First-principles data

GaCo₂Fe (Fm3̄m) ((001) plane strained biaxially by +1.6%) was studied in optB86b-vdW, where its computed band-gap energy equals 0.00 eV. Experiment gives unstrained GaCo2Fe (Fm-3m) a band gap of 0 eV (metallic, no gap).

Within MS-PBEl, TiSi2-type titanium digermanide ((001) plane strained biaxially by +0.5%) is found to have a computed band-gap energy of 0.00 eV. When unstrained TiGe2 (Fddd) is measured, the band gap is 0 eV (metallic, no gap).

MoHfC (P31m) was studied in HSE12, where its computed band-gap energy equals 0.00 eV.

NiRh₂Al (P4/mmm) was studied in HISS, where its computed band-gap energy equals 0.00 eV.

Within HSE06 hybrid DFT, wurtzite cadmium sulfide (P6₃mc) (pressurized to 1.5 GPa) is found to have a computed band-gap energy of 2.04 eV. When CdS (greenockite, P63mc) at ambient pressure is measured, the band gap is 2.4 eV.

Hf5ZrO6 (P-6) was studied in r2SCAN meta-GGA, where its computed band-gap energy equals 0.00 eV.

Within DFT-LDA, SnS (Cmc21) (-3% biaxial strain in the (001) plane) is found to have a computed band-gap energy of 0.84 eV. When unstrained SnS (orthorhombic, Pnma) is measured, the band gap is 1.08 eV.

Be₂RbF₅ (C2) was studied in HSE06 hybrid DFT, where its computed band-gap energy equals 9.61 eV.

Within HSE06 hybrid DFT, Ag3Cd2BiO6 (C2/m) (-2% biaxial strain in the (010) plane) (remark: doubtful) is found to have a computed band-gap energy of 0.87 eV.

chalcopyrite copper aluminum diselenide (I4̄2d) (+2.25% strain along [110], no Poisson relaxation) was studied in LC-ωPBE, where its computed band-gap energy equals 7.07 eV. In experiments on unstrained CuAlSe2 (I-42d), the band gap is 2.6 eV.

Within GFN1-xTB (tight binding), Zr₃Se₂ (I4/mmm) (remark: doubtful: it relaxed to a cell whose proportions differ from the given one's by over 8%) is found to have a computed band-gap energy of 0.00 eV.

SrCu (R-3m) (-3% uniaxial strain along [0001]) was studied in HSE06 hybrid DFT, where its computed band-gap energy equals 0.00 eV.

HfGeO4 (Cmmm) was studied in DD-r²SCANH, where its computed band-gap energy equals 4.21 eV.

PbHf₂Sr₃O₉ (P3̄m1) (using the Ba₃Hf₂PbO₉ cell parameters) was studied in PBEsol0, where its computed band-gap energy equals 5.37 eV.

InCuAuY (Imm2) was studied in HSE06 hybrid DFT, where its computed band-gap energy equals 0.00 eV.

Within PBEsol+DMFT, GaInMn₆C₂ (Fm3̄m) ([001] axis strained uniaxially by +2%) is found to have a computed band-gap energy of 0.00 eV.

Within evGW0@r²SCAN, Zn₄As₂IBr (I4̄) ((100) plane strained biaxially by +0.8%) is found to have a computed band-gap energy of 2.45 eV.

Within HSE06 hybrid DFT, zinc-blende InP (F-43m) (+1.8% shear strain between [001] and [110]) is found to have a computed band-gap energy of 1.30 eV. When InP (F-43m) is measured, the band gap is 1.3 eV (p-type).

AgPtMo₅Nb (Pmm2) was studied in r2SCAN meta-GGA, where its computed band-gap energy equals 0.00 eV.

Within HSE06 hybrid DFT, Sn₂CaS₃ (P3̄m1) is found to have a computed band-gap energy of 0.90 eV.

MnPbCs₂Br₆ (P3̄m1) was studied in r2SCAN meta-GGA, where its computed band-gap energy equals 3.14 eV.

beryllium hydride (I4̄2d) ([100] axis strained uniaxially by -1.2%) was studied in BEEF-vdW, where its computed band-gap energy equals 5.51 eV.

Within HSE06 hybrid DFT, IrOsSrSe₆ (P312) is found to have a computed band-gap energy of 0.00 eV.

Ba₂SeH₂ (P3̄m1) (using the Sr₂SeH₂ cell parameters) was studied in PBE0-1/3, where its computed band-gap energy equals 4.01 eV.

AlGa₂BAs₄ (R3m) was studied in HSE06 hybrid DFT, where its computed band-gap energy equals 0.80 eV.

cubic iron(II,III) oxide ([001] axis strained uniaxially by -1.5%) was studied in r²SCAN+rVV10, where its computed band-gap energy equals 0.00 eV.

Cu₂SrTe₂ (Fmmm) was studied in r²SCAN0, where its computed band-gap energy equals 2.07 eV.

Within RS-DDH+SOC, magnesium hexafluorotitanate (Fm3̄m) is found to have a computed band-gap energy of 9.81 eV.

Sn3SiS4Te4 (P1) was studied in r²SCAN+rVV10, where its computed band-gap energy equals 1.30 eV.

Within DFT (PBEsol), Nb₄N₅ (I4/m) ([100] axis strained uniaxially by -0.75%) is found to have a computed band-gap energy of 0.00 eV.

Zn₃Mg₂S₄Te (R3m) (+1.5% biaxial (0001) strain at constant perpendicular cell length) was studied in HSE06 hybrid DFT, where its computed band-gap energy equals 1.17 eV.

Within r2SCAN meta-GGA, CdHg4Te5 (R3m) is found to have a computed band-gap energy of 0.00 eV. In experiments on Hg0.8Cd0.2Te (alloy, F-43m), the band gap is 0.16 eV (298 K, optical absorption).